Calculated properties

EAM (force field) predicts that tetragonal Al2Cu (#123) has a mean atomic volume of 15.2 A^3/atom. Experiment gives Al2Cu (I4/mcm) a volume of 14.96 Å³/atom (diffraction).
r²SCAN gives monoclinic Mg2GeSiO6 (#9) (remark: doubtful: it includes the strain energy of another functional's geometry) a formation enthalpy of -2.73 eV atom⁻¹.
GGA-PBEsol predicts that a 2D sheet of zirconium(IV) telluride (+0.75% biaxial strain in its plane) has a near-Fermi-level density of states (DOS, window half-width ≈ 0.2 eV) of 0.324 states/eV per atom, an E_strained − E_unstrained of 1.075 meV/atom and an avg. in-plane σ_2D (tension > 0) of 0.421 N/m.
rev-vdW-DF2 gives monoclinic TaW5Mo2 (#6) (+2% biaxial strain in the (010) plane) a near-Fermi-level density of states (DOS, window half-width ≈ 0.2 eV) of 0.436 states/eV per atom.
GGA-PBEsol predicts that orthorhombic HfTaTi2O8 (#47) (-1% biaxial strain in the (001) plane) has a calculated bandgap energy of 0.00 eV.
GGA-PBEsol predicts that hexagonal tripotassium antimonide has a c33 of 28.95 GPa, a c44 of 4.93 GPa, a ν_H of 0.277, a v_L (polycrystal) of 3.054 km/s, a polycrystalline shear wave velocity of 1.696 km/s and a θ_D from elastic constants of 161.9 K.
vdW-DF-cx gives hexagonal MgCo6Ge6 (#191) (+1% biaxial strain in the (10-10) plane) a calculated bandgap energy of 0.00 eV.
GGA-PBE predicts that rhombohedral CdMg4S4Te (#160) (+2% biaxial strain in the (0001) plane) has an a-axis length of 4.240 Å, a c lattice constant of 50.24 Å, a ρ of 2.965 g/cm^3, an average distance from each atom to its closest neighbor of 2.523 Å, a shortest Te–neighbor distance in the first coordination shell of 2.769 Å and a longest Te–X distance (X = first-shell neighbor) of 2.826 Å.
GGA-PBEsol predicts that hexagonal HgZnS2 (#186) has a c13 of 47.95 GPa, a c33 of 127.8 GPa, a c44 of 19.60 GPa, a ν_H of 0.349, a v_L (polycrystal) of 3.942 km/s and a polycrystalline shear wave velocity of 1.897 km/s.
LDA predicts that SnGe7S2Se6 (Pm) has a calculated bandgap energy of 0.55 eV.
LAK gives tetragonal Ag6InSn (#123) (remark: doubtful: it includes the strain energy of another functional's geometry) a formation enthalpy of 0.08 eV atom⁻¹.
MS2 gives antifluorite dimagnesium plumbide (at 8 GPa) a near-Fermi-level density of states (DOS, window half-width ≈ 0.2 eV) of 0.078 states/eV per atom.
SevenNet-l3i5 (machine-learned potential) predicts that trigonal YBiIn2O6 (#164) (+1.5% biaxial strain in the (0001) plane) has a mean atomic volume of 15.3 A^3/atom.
LDA predicts that trigonal Ga2AlN3 (#156) has a mean atomic volume of 10.8 A^3/atom.
GGA-PBE gives trigonal WTaS3Se (#156) (remark: doubtful: it includes the strain energy of another functional's geometry) a formation enthalpy of -0.89 eV atom⁻¹.
PBE+U gives mullite-type Bi2Fe2Al2O9 a maximum atom-resolved spin moment of 4.300 μ_B.